Simulation summary

Arsenic-site carbon (CAs) (site 2 of 5) in In$_{3}$Ga$_{3}$PAs$_{5}$ (space group No. 156) (dopant: C, 20%) was studied in SCAN (remark: doubtful), where its total spin moment per cell equals 0.189 Bohr magnetons and its maximum site-projected spin moment equals 0.032 Bohr magnetons.
Within PBE, a neutral sulfur vacancy (VS) (next to 1 Mo and 2 Re) in a sheet of MoReS$_{4}$ (36 atoms per supercell) (remark: doubtful) is found to have a WF of 4.30 eV.
Within PBEsol, NbCo2 (space group Fd-3m) is found to have an electronic density of states near the Fermi level (within about 0.4 eV) of 1.509 states/eV per atom.
Within PBE0, a two-dimensional crystal of SnSSe (space group No. 10) (N = 3 layers) is found to have a calculated band gap E$_{g}$ of 2.14 eV. In the lab, SnSSe (alloy, P-3m1) shows a band gap of 1.59 eV (nanostructure, diffuse reflectance).
Cd$_{3}$F$_{2}$Cl$_{4}$ (space group No. 139) was studied in r2SCAN, where its highest Γ-point phonon frequency of the simulation cell equals 507.2 cm⁻¹.
The (100) surface of RuGeS (space group Pmn21) (7.4 Å film) was studied in r2SCAN (remark: doubtful: it includes the strain energy of another functional's geometry), where its specific surface energy equals 1.45 J/m2.
A sheet of beta-GaS (space group P63/mmc) (4 layers) was studied in r2SCAN+D4, where its electron affinity (EA) equals 3.90 eV.
The (110) surface of FeNiP4 (space group P2/m) (5.0 Å film) was studied in PBEsol (remark: doubtful), where its specific surface energy equals 0.93 J/m2.